Calculated properties

PBEsol predicts that the calcium lead zirconium oxide CaPbZr2O6 (space group Amm2) (pressure: 16 GPa) has a mh* (harmonic average over directions) of 0.500 m0.
LDA gives GeSiN2O (space group Cc) a calculated band gap Eg of 3.83 eV.
PET-MAD-S 1.6 (machine-learned potential) predicts that Ta2Nb2AsP3 (space group Cm) (-1.2% biaxial strain in the (010) plane) has a mean atomic volume of 16.0 Å³ per atom.
PET-OMat-S (machine-learned potential) gives IMn2P (space group R-3m) a mean atomic volume of 18.8 Å³ per atom.
LDA gives In2O6SiZn (space group I4/m) a mean atomic volume of 10.0 Å³ per atom.
LDA predicts that Ge3SiSn4 (space group P3m1) (-1.5% isotropic strain within the (0001) plane) has a mean density of states in a window of roughly ±0.2 eV centred on EF of 0.104 states/eV per atom, a ΔE vs. the undeformed cell of 4.872 meV atom⁻¹ and a half-trace of the in-plane stress tensor (compression negative) of -1.974 GPa.
LDA+U predicts that the titanium chloride TiCl2 (space group P-3m1) has a mean atomic volume of 18.1 Å³ per atom.
MACE-MPA-0+D3(BJ) (machine-learned potential) predicts that wolframite-type MgO4W (-2% isotropic strain within the (010) plane) has a mean atomic volume of 11.0 Å³ per atom. When unstrained MgO4W (P2/c) is measured, the volume is 10.98 Å³/atom (diffraction).
HSEsol predicts that a sheet of Mo2SSe3 (+2% uniaxial strain in its plane, at right angles to a shortest lattice vector) has a calculated minimum direct band gap of 2.045 eV.
HSE06@PBE predicts that GaBP2 (space group R3m) has a calculated band gap Eg of 1.20 eV.
RPBE gives the scandium gallium aluminum oxide ScGaAl2O6 (space group Pm) (remark: doubtful: it includes the strain energy of another functional's geometry) an enthalpy of formation of -2.57 eV/atom.
PBEsol gives the Ir-Cu compound IrCu (space group P-6m2) (remark: without LO-TO splitting) a highest optical phonon frequency at Γ of 248 1/cm.
PET-OMAD-S (machine-learned potential) predicts that AsSbSnZn (space group R3m) (-2% uniaxial strain parallel to [1-100]) has a ΔE vs. the undeformed cell of 2.450 meV atom⁻¹ and a stress along the uniaxial loading direction (positive for tension) of -1.407 GPa.
rigid-ion Morse (force field) gives the nickel oxide NiO (space group R-3m) (-1.5% isotropic strain within the (0001) plane) a ΔE vs. the undeformed cell of 5.207 meV atom⁻¹ and a half-trace of the in-plane stress tensor (compression negative) of -6.199 GPa.
rev-vdW-DF2 gives 2H-GeSi (remark: without LO-TO splitting) a highest optical phonon frequency at Γ of 396 1/cm. Experiment gives Si0.5Ge0.5 (diamond-type random alloy, Fd-3m) a highest zone-centre phonon of 490 cm⁻¹ (film, 300 K, Raman scattering).
MACE-MPA-0 (machine-learned potential) gives the barium calcium tungsten oxide Ba2CaWO6 (space group I4/m) a mean atomic volume of 15.5 Å³ per atom. Experiment gives it a volume of 14.81 Å³/atom (diffraction).
PBEsol predicts that a 2D sheet of GeHf2O6Sn (ε_biax = +1% in plane) (remark: doubtful) has an EA of 2.78 eV.
PBE gives the ruthenium selenide RuSe2 (space group Pnnm) (remark: doubtful: it includes the strain energy of another functional's geometry) an enthalpy of formation of -0.40 eV/atom. In experiments on RuSe2 (Pa-3), the formation enthalpy is -170.55 kJ/mol.
optB86b-vdW predicts that a 2D sheet of BrCrO (ε_biax = +3% in plane) has a net spin moment of 1.00 Bohr magnetons per atom.
PBEsol predicts that the tin zirconium niobium oxide SnZr2NbO8 (space group P-4m2) has a mean atomic volume of 11.1 Å³ per atom.
revTPSS predicts that the Ag-Cu-Sn compound AgCuSn (space group I4/mmm) (+2% uniaxial strain parallel to [110]) has a mean density of states in a window of roughly ±0.2 eV centred on EF of 0.329 states/eV per atom.
PBEsol predicts that O5SbTa (space group Pm) has a length of lattice vector a of 3.862 Å, a b-axis length of 3.826 Å, a lattice parameter c of 6.738 Å, a calculated density of 6.609 g/cc and an average nearest-neighbor distance of 1.920 Å.
r²SCAN gives D019 V3Sn (space group P63/mmc) a length of lattice vector a of 5.619 Å, a lattice parameter c of 4.506 Å, a calculated density of 7.319 g/cc and an average nearest-neighbor distance of 2.599 Å. As measured, it has a = 5.694, c = 4.555 Å (diffraction).
PBE gives the hafnium vanadium oxide HfVO4 (space group Cmmm) (-0.5% uniaxial strain parallel to [001]) a distance from hafnium to the furthest atom in its first coordination sphere of 2.100 Å and a mean ε_trans of 0.187 %.
SevenNet-l3i5 (machine-learned potential) predicts that Ga2S2Te (space group I4_1md) (+2.4% isotropic strain within the (001) plane) has a mean atomic volume of 28.0 Å³ per atom.
HSE06 gives SrZnOTe (space group Cmcm) a calculated band gap Eg of 1.33 eV.
PBEsol predicts that MoHf2C3 (space group P63mc) (+3% uniaxial strain along [11-20]) has a mean density of states in a window of roughly ±0.4 eV centred on EF of 0.648 states/eV per atom, a ΔE vs. the undeformed cell of 2.199 meV atom⁻¹ and a stress along the uniaxial loading direction (positive for tension) of 1.725 GPa.
LDA gives a 2D sheet of cobalt chloride CoCl2 (ε_biax = +1.2% in plane) a workfunction of 5.95 eV.
HSE06@PBE gives GeSiO4 (space group C2) (-1.2% biaxial strain in the (001) plane) a calculated minimum direct band gap of 6.136 eV.
PBE predicts that the hafnium zirconium ruthenium nitride Hf2ZrRuN4 (space group Pmmm) (+0.8% isotropic strain within the (001) plane) has a mean density of states in a window of roughly ±0.2 eV centred on EF of 0.347 states/eV per atom, a ΔE vs. the undeformed cell of 2.108 meV atom⁻¹ and a half-trace of the in-plane stress tensor (compression negative) of 3.786 GPa.
PBEsol gives Sn2HfZrO6 (space group P4/mmm) (on the lattice of Pb2HfZrO6) a calculated band gap Eg of 1.69 eV.
r2SCAN+D3(BJ) predicts that ClCuInP (space group P2/m) (pressure: 3 GPa) has a mean density of states in a window of roughly ±0.4 eV centred on EF of 0.216 states/eV per atom.